LiYRhSb (F-43m)
functional: mBEEF
hole eff. mass (directional harmonic avg.): 0.274 m_e

AuIn2Ag2Sb (#166)
functional: PBEsol
lowest zone-centre optic mode frequency (negative when imaginary): 17.63 cm-1

Li2ZnBr4 (#111)
functional: LDA
average volume per atom: 24.7 Å³/atom
experiment: Li2ZnBr4 (Pnma): volume = 24.79 Å³/atom (diffraction)

As2Se3 (#12)
functional: HSE06+D3(BJ)
remark: without LO-TO splitting
highest-frequency Γ mode without LO–TO splitting: 262 cm-1

Mg2Zn2S3Te (#160)
functional: PBEsol
remark: doubtful: the gap is so narrow that the bands may be inverted
hole eff. mass (directional harmonic avg.): 0.348 m_e

Nb4AlSiC2 (#187)
functional: PBEsol
average volume per atom: 14.0 Å³/atom

Ge6MoWCo4 (#139)
functional: PBEsol
remark: without LO-TO splitting
highest-frequency Γ mode without LO–TO splitting: 237 cm-1

Y2ScAl6 (#191), fixed Y2ScGa6 cell
functional: r2SCAN
mean nearest-neighbor separation: 2.634 Å
avg. NN distance at the Al site (3 neighbors): 2.395 Å

NiZrO3 (#148), +1.5% biaxial strain parallel to (10-10)
functional: HSE06
average volume per atom: 11.6 Å³/atom

Sr6Te4SSe (C2/m)
functional: HSE06
formation enthalpy: -2.03 eV atom⁻¹

Rb2HfBrI5 (#107)
functional: DD-r²SCANH+SOC
theoretical direct band gap: 3.839 eV

Au2InSn7 (#1)
functional: HISS
theoretical bandgap energy: 0.00 eV

3R-TaS2, under uniaxial strain of -1% in the [0001] direction
functional: r²SCAN+D3(BJ)
average transverse strain: 0.021 %

SrMg2SnSi (#107)
functional: PET-OMAD-S (machine-learned potential)
formation enthalpy: -0.40 eV atom⁻¹

SrZn2Ge2 (C2/m)
functional: r2SCAN
remark: doubtful
total EPC strength λ: 0.167
electron mean free path λ (300 K): 18.08 nm

Mo2N (#166), at 2 GPa
functional: r2SCAN
theoretical bandgap energy: 0.00 eV
experiment: Mo2N (phase not stated) at ambient pressure: band gap = 0 eV (a metal, no gap)

W4SeS3Te4 (#6)
functional: optB88-vdW
remark: doubtful
electron band mass: 0.72 m_e

FeAs2O (Pmc21), -3.6% uniaxial strain along [100], other dimensions held
functional: r²SCAN+D3(BJ)
mean nearest-neighbor separation: 2.009 Å
shortest O–neighbor distance in the first coordination shell: 1.865 Å
first-shell O bond distance (max.): 1.902 Å

ZrTi2Pt3Si3 (P3m1)
functional: HSE06
unit cell dimension a: 4.189 Å
unit-cell edge length c: 10.30 Å
calculated density: 9.085 g cm⁻³
mean nearest-neighbor separation: 2.528 Å

Hf2SnS3Se3 (#156), +1.5% biaxial strain parallel to (0001)
functional: rVV10
remark: without LO-TO splitting
highest-frequency Γ mode without LO–TO splitting: 315 cm-1

BeLi2SnS4 (#82)
functional: PBEsol
hole eff. mass (directional harmonic avg.): 0.639 m_e
G_VRH: 21.77 GPa
E_VRH: 56.46 GPa
C11: 66.33 GPa
C12: 29.66 GPa

Ba3HfZrSnO9 (#156)
functional: r2SCAN
static relative permittivity: 28.2

TiCoSi (P-62m)
functional: r²SCAN+SOC
remark: doubtful: the average over energy may be far from the value at the Fermi level itself, and can even change the other way
DOS within ~0.2 eV of EF: 0.655 states/eV per atom

Ga2BP3 (#36)
functional: rev-vdW-DF2
theoretical bandgap energy: 1.16 eV